DFT results

[DD-RSH-CAM] CsRb2Au3As2 (R-3m): theoretical band gap = 2.1 eV
[r2SCAN+SOC] La2AgAuGa4 (Amm2): formation energy = -0.6 eV per atom
[hybrid DFT (HSE06)] ZnO, substitutional Sc impurity at the Zn site, substituted fraction x = 1/18: theoretical widest gap near the Fermi level = 2.405 eV, theoretical gap between filled and empty levels = 0.000 eV [experiment: undoped ZnO (P63mc): band gap = 3.4 eV]
[optB88-vdW] NbW3Si8 (P4/mmm): density of states within about 0.4 eV of the Fermi level = 0.206 states/eV per atom